We ran PBE+D3(BJ) on BiAuCs2Br6 in P4/mmm, #123 (at 4 GPa) (remark: doubtful) and found that its density of electronic states g(E) within roughly 0.2 eV on either side of the Fermi level is 0.150 states/eV per atom.

When ZnCdMg2Se4 in Pm, #6 (uniaxial strain ε = +2% along [100]) is calculated with PET-MAD-S 1.6 (machine-learned potential), the mean atomic volume is 26 A^3/atom.

We ran Stillinger-Weber (force field) on hexagonal ZnTe in P63mc, #186 (at 6 GPa) and found that its mean atomic volume is 26 A^3/atom. Experiment gives ZnTe (P63mc) at ambient pressure a volume of 27.59 Å³/atom (diffraction).

We ran LAK on brannerite-type V2CuO6 in C2/m, #12 (remark: not the ground state) and found that its total magnetic moment per atom is 0.1 μB per atom.

When Mg2GeSiN4 in Pc, #7 (uniaxial strain ε = +0.75% along [100]) is calculated with PET-OMat-S (machine-learned potential), the mean atomic volume is 12 A^3/atom.

We ran PBEsol on InCu3O2 in R-3m (at 7.5 GPa) and found that its a is 5.476 Å, its unit cell dimension c is 9.642 Å, its D_calc is 6.713 g/cm³ and its average nearest-neighbor distance ⟨d_NN⟩ is 1.904 Å.

We ran PW91 on a sheet of TiSn2S6 and found that its electron affinity is 5.8 eV.

When GaCuSSe in Cc, #9 (-0.75% equibiaxial strain in (001)) is calculated with PBE, the min. optical phonon freq. at Γ (imag. as negative) is 70.68 1/cm.

When Chevrel-phase Mo6LiSe8 (-1.5% equibiaxial strain in (0001)) is calculated with PBEsol, the density of electronic states g(E) within roughly 0.4 eV on either side of the Fermi level is 0.529 states/eV per atom, the elastic strain energy is 2.654 meV per atom and the mean in-plane normal stress in the tension-positive convention is -1.481 GPa.

We ran MACE-MPA-0 (machine-learned potential) on NiPtNb2Si2 in P21/m, #11 and found that its G_VRH is 101.4 GPa and its Young's modulus E in the Hill approximation is 266.5 GPa.

When HGaO2 in Pnnm is calculated with PBE, the heat of formation is -1.5 eV atom⁻¹. Measurements on HGaO2 (Pnma) find a formation enthalpy of -705.1 kJ/mol (powder, from solubility measurements and heat-capacity entropy).

When face-centered cubic Ag is calculated with optB86b-vdW, the calculated energy band gap is 0.0 eV. When it is measured, the band gap is 0 eV (a metal, no gap).

When MoTiHfN3 in P3m1, #156 is calculated with PET-OMAD-S (machine-learned potential), the G_VRH is 75.56 GPa, the Young's modulus E in the Hill approximation is 206.2 GPa, the elastic stiffness c11 is 329.6 GPa, the elastic stiffness c12 is 186.4 GPa, the elastic stiffness c13 is 234.4 GPa and the elastic stiffness c33 is 313.8 GPa.

When V4CuMn3O12 in R-3, #148 is calculated with PBE+U, the a is 10.59 Å and the unit cell dimension c is 6.450 Å.

When In4Cu3Co in P3m1, #156 is calculated with PW91, the total magnetic moment per atom is 0.2 μB per atom.

We ran PBEsol on InAl2AsP2 in Cm and found that its P-site bond length averaged over the 4 nearest neighbours is 2.436 Å.